Calculated properties

Formula; Symmetry; Functional; Remark; B_0 [GPa]; experiment
Nb2W5Mo5; C2/m; SevenNet-0 (machine-learned potential); -; 271; -
AlCoHfRu; Imm2; r2SCAN meta-GGA; -; 203; -
CsPbBr3 (cesium lead bromide); Cmcm; r2SCAN meta-GGA; -; 17; CsPbBr3 (orthorhombic perovskite, Pnma): bulk modulus 17.5 GPa (300 K, high-pressure synchrotron powder XRD)
LiSb3O4Cl2; Amm2; DFT (PBEsol); -; 56; -
PPdTi; Pnma; SevenNet-l3i5 (machine-learned potential); -; 146; -
Ir4Pt2Al3Co3; I4/mmm; PET-OMat-S (machine-learned potential); -; 213; -
InGa3TeSe3; Cm; MACE-MPA-0+D3(BJ) (machine-learned potential); -; 32; -
AuCuPd4; P4/mmm; DFT (PBEsol); -; 194; -
Cu2LaNi; P6_3/mmc; PET-OMat-S (machine-learned potential); -; 83; -
rocksalt sodium hydride; -; r2SCAN+D3(BJ); -; 26; bulk modulus 19.4 GPa (powder, high-pressure X-ray diffraction)
WIr2Ga; P4/mmm; PET-OMAD-S (machine-learned potential); -; 266; -
TiTaSi; P4/nmm; DFT (PBEsol); -; 187; -
Pd2In; C2/m; DFT (PBEsol); -; 157; -
BrCl5Rb2Ti; I4mm; PET-OMat-S+D3(BJ) (machine-learned potential); -; 15; -
AgGaHg2S2Se2; Fmm2; DFT (PBEsol); -; 60; -
La6NO5; C2/m; DFT (PBEsol); -; 139; -
Ag2SSiTe2; Cmc2_1; PET-MAD-S 1.6 (machine-learned potential); -; 43; -
AgInNi2; P-3m1; DFT (PBEsol); -; 124; -
PtTa2S4Se2; C2/m; r2SCAN+D3(BJ); -; 47; -
Ta2VW3; P4/mmm; PET-OMat-S (machine-learned potential); -; 238; -
TiV3C2P2; P3m1; PET-MAD-S 1.6 (machine-learned potential); -; 211; -
AlHfPd5; P4/mmm; HSEsol; -; 180; -
Cu8Ni; I4/mmm; PET-OMat-S (machine-learned potential); -; 151; -
Cr2F8MnZn; C2/m; MACE-MPA-0 (machine-learned potential); not the ground state; 83; -
Ca3Ga2Ge4; C2/m; DFT (PBEsol); -; 54; -
GaGeNSr2; P2_1/m; PET-OMat-S (machine-learned potential); -; 48; -
Mg2SiO4; P-3m1; DFT (PBEsol); -; 119; Mg2SiO4 (forsterite, Pnma): bulk modulus 127.5 GPa (ultrasonic)
Al2OSc6; Fm-3m; DFT (PBEsol); -; 84; -
MgCu2SiS2TeSe; Cm; MACE-MPA-0 (machine-learned potential); -; 57; -
Al3Cu2Ta3; P3m1; PET-OMAD-S (machine-learned potential); -; 124; -
Cl6CsInPb; P312; DFT (PBEsol); -; 13; -
CsKSc2Te4; C2/m; PET-OMat-S (machine-learned potential); -; 29; -